Task: estimate the DFT (PBEsol) result for Hg5S4Se (Imm2).
Answer: volume 26 Å³/atom

Q: What does r2SCAN-L give for Mg4Te3Se (Pm-3m) (remark: doubtful: the cell and its end members may not have kept one structure)?
A: The energy of mixing from MgSe and MgTe in the Fm-3m structure is 39.62 meV/atom.

Q: What does PET-OMAD-S (machine-learned potential) give for In4AlPSb4 (I-4m2)?
A: The lowest optical phonon at the zone centre (negative if imaginary) is 36.43 cm⁻¹, the mean lattice thermal conductivity at 300 K is 8.250 W/(m K), the lattice thermal conductivity across the c axis at 300 K is 9.505 W/(m K) and the mean lattice thermal conductivity at 300 K with a single isotope of each element is 8.285 W/(m K).

Q: What does DFT (PBEsol) give for TiNb2Ni2Ru (I4/mmm) (remark: doubtful: the cell and its end members may not have kept one structure)?
A: The energy of mixing from TiNb2Ru3 and TiNb2Ni3 in the P4/mmm structure is -9.157 meV/atom.

Task: estimate the DFT (PBEsol) result for BeCd3Te4 (Cm).
Answer: volume 31 Å³/atom

Task: estimate the SOGGA11 result for MgTi2O4 (Cmcm).
Answer: volume 10 Å³/atom

Q: What does DFT (PBEsol) give for Hf2Ta3Rh (R-3m)?
A: The bulk modulus is 187 GPa.

Task: estimate the DFT (PBEsol) result for GaAlAs2 (Cm) (remark: without LO-TO splitting).
Answer: highest zone-center phonon frequency 364 cm-1

Task: estimate the DFT (r2SCAN) result for HfVTi2N4 (Cmmm).
Answer: volume 10 Å³/atom

Task: estimate the hybrid DFT (HSE06) result for Ti2RuSi2 (C2/m).
Answer: volume 14 Å³/atom

Task: estimate the DFT (r2SCAN) result for Nb (Fddd) (at p = 3 GPa).
Answer: density of states within about 0.2 eV of the Fermi level 1.053 states/eV per atom and mean Fermi velocity 5.840 10⁵ m/s

Task: estimate the DFT (PBEsol) result for TiRh2Ge (I4/mmm) (remark: doubtful: it relaxed to a cell whose proportions differ from the given one's by over 8%).
Answer: volume 14 Å³/atom

Q: What does TM give for Cs3La3Te2S4 (P1)?
A: The formation energy is -1.8 eV/atom.

Q: What does LDA (VWN) give for Ru3CuAl2 (P3m1)?
A: The density of states within about 0.2 eV of the Fermi level is 0.903 states/eV per atom.

Task: estimate the hybrid DFT (HSE06) result for ZrIrLiAl (F-43m).
Answer: calculated band gap 0.0 eV

Q: What does r2SCAN+rVV10 give for BaAl2O4 (P6322) (+1.5% uniaxial strain along [1-100])?
A: The volume is 15 Å³/atom.
Experimentally, unstrained BaAl2O4 (P6322) has a volume of 14.88 Å³/atom (diffraction).

Q: What does MS1 give for CaNiSi2 (R-3m)?
A: The density of states within about 0.2 eV of the Fermi level is 0.277 states/eV per atom and the mean Fermi velocity is 7.329 10⁵ m/s.

Task: estimate the hybrid DFT (HSE06) result for Sr2AgAuO4 (C2/m) (-0.5% isotropic strain within the (100) plane).
Answer: calculated band gap 1.8 eV

Q: What does DFT (PBEsol) give for Zr3Zn2In (P4/mmm)?
A: The bulk modulus is 108 GPa.

Task: estimate the PET-OMAD-S (machine-learned potential) result for Hg3BeSeTe3 (Pmm2).
Answer: formation energy -0.2 eV/atom

Task: estimate the PET-OMat-S+D3(BJ) (machine-learned potential) result for Zn3S2Te (P3m1).
Answer: bulk modulus 62 GPa

Task: estimate the MEAM (force field) result for α-Ti (P63/mmc) (-2.4% uniaxial strain along [1-100]).
Answer: energy relative to the unstrained cell 4.000 meV/atom and uniaxial stress, positive in tension -3.065 GPa

Q: What does BLYP give for LuHfZr2 (Cmmm) (lattice parameters set to ScHfZr2 values)?
A: The density of states within about 0.2 eV of the Fermi level is 1.317 states/eV per atom and the mean Fermi velocity is 4.329 10⁵ m/s.

Q: What does hybrid DFT (HSE06) give for ZrCoGe (P4/nmm)?
A: The lowest optical phonon at the zone centre (negative if imaginary) is 125.8 cm⁻¹.